DFT results

K2TiTeO6 (Fm-3m), on the lattice of K2HfTeO6 by LDA+U => lowest optical phonon at the zone centre (negative if imaginary) 149.6 cm⁻¹, birefringence (extraordinary less ordinary index) 0.000
Pb2PdLaSi (I4mm), in the LaPdGe2Si lattice by DFT-HSE06 => lowest optical phonon at the zone centre (negative if imaginary) 91.63 cm⁻¹
CoMn (Pmma) by optB88-vdW => lowest optical phonon at the zone centre (negative if imaginary) 137.8 cm⁻¹
Ruddlesden-Popper TiSr2O4 (I4/mmm), shear strain of +3% between the [100] and [001] directions by DFT-r2SCAN => lowest optical phonon at the zone centre (negative if imaginary) 117.0 cm⁻¹, mean electronic relative permittivity 4.555, long-wavelength refractive index (mean over directions) 2.134; vs experiment: unstrained TiSr2O4 (I4/mmm): electronic permittivity = 4.5 (powder, infrared reflectivity fit)
BiAu5F8 (C2/m) by DFT-r2SCAN => lowest optical phonon at the zone centre (negative if imaginary) -58.44 cm⁻¹
Ga3Co2Mn (P4/mmm) by DFT-PBEsol => lowest optical phonon at the zone centre (negative if imaginary) 116.2 cm⁻¹
Zn2Pd3Mo (P4/mmm) by MACE-MPA-0 (machine-learned potential) => lowest optical phonon at the zone centre (negative if imaginary) 75.83 cm⁻¹
3R-WS2 (R3m), -0.8% uniaxial strain along [1-100] by GFN1-xTB (tight binding) (remark: doubtful: it relaxed to a cell whose proportions differ from the given one's by over 8%) => lowest optical phonon at the zone centre (negative if imaginary) 309.7 cm⁻¹